First-principles data

crystal, space group, case, theory, remark, calculated band gap Eg [eV], expt.
scandium tungsten hafnium nitride (Sc₃WHf₃N₈), #166, -, HSE06 hybrid DFT, -, 0.00, -
zirconium niobium silicide (Zr₂Nb₂Si₃), #12, -, SG4, -, 0.00, -
Ca4MgTe5, R-3m, -, DFT (PBEsol), -, 1.39, -
In5Te6, C2/m, "-4.5% biaxial strain in the (010) plane, other dimensions held", v2-sregTM, -, 0.00, -
Pb₃S₂Te, #164, "P-3m1 site ordering, fraction of unlike pairs = 17%", B1WC, -, 0.93, -
strontium silver silicide (SrAg₂Si₂), #139, +2% equibiaxial strain in (001), r2SCAN meta-GGA, -, 0.00, -
WC-type niobium(III) nitride, #187, under +3% shear between [11-20] and [1-100], r2SCAN meta-GGA, -, 0.00, "unstrained NbN (δ, cubic, Fm-3m): band gap = 0 eV (a metal, no gap)"
ordered Si₀.₃₇₅Ge₀.₆₂₅, #160, +3% equibiaxial strain in (0001), DFT-LDA, -, 0.00, -
Ba₃GeO, #62, under +3.6% shear between [001] and [100], DFT (PBEsol), -, 0.18, "Ba3GeO (Pnma): optical gap = 0.58 eV (at an unstated temperature, by diffuse reflectance, on a polycrystal)"
Hf₂N₂Se, #194, -, DD-PBE0, -, 1.22, -
erbium cobalt carbide (ErCoC), #131, "uniaxial ε_[100] = +1.6%, ε⊥ = 0", HSE06 hybrid DFT, -, 0.00, -
CdSnSTe, P1, -, HSE06 hybrid DFT, -, 0.00, -
Zr-Au compound ZrAu₃, #59, -3% equibiaxial strain in (010), r2SCAN meta-GGA, -, 0.00, -
La-Au-Tl compound La₂Au₆Tl, #164, at the lattice parameters of La₂Au₆Al, r2SCAN meta-GGA, -, 0.00, -
YTi2Ir2, I4/mmm, -, HSE06 hybrid DFT, -, 0.00, -
barium cadmium gold arsenide (BaCdAu₂As₂), #164, -, DFT (PBEsol), -, 0.00, -
Ba-Cu-Pb compound BaCuPb₂, #63, at the lattice parameters of BaCuSn₂, vdW-DF-cx, -, 0.00, -
NaRuS2, P-3m1, -, revTPSS, -, 0.00, -
tungsten(IV) sulfide (WS₂), -, "nanosheet, under an in-plane biaxial strain of -0.5%", WC, -, 2.01, -
SnPb₄S₃Se₂, #139, uniaxially strained by +2% along [110], LAK, -, 0.68, -
SrPb2Br6, R-3m, on the lattice of CaPb2Br6, rVV10, -, 2.35, -
Pd-Ni compound PdNi₆, #166, -, DFT (PBEsol), -, 0.00, -
tricesium hexafluoroscandate (Cs₃ScF₆), #225, at the lattice parameters of Cs₃TbF₆, HSE06 hybrid DFT, -, 7.97, -
LaFCl₂, #160, "uniaxial ε_[1-100] = +1.5%, ε⊥ = 0", rev-vdW-DF2, doubtful: two programs disagree under rev-vdW-DF2, 4.30, -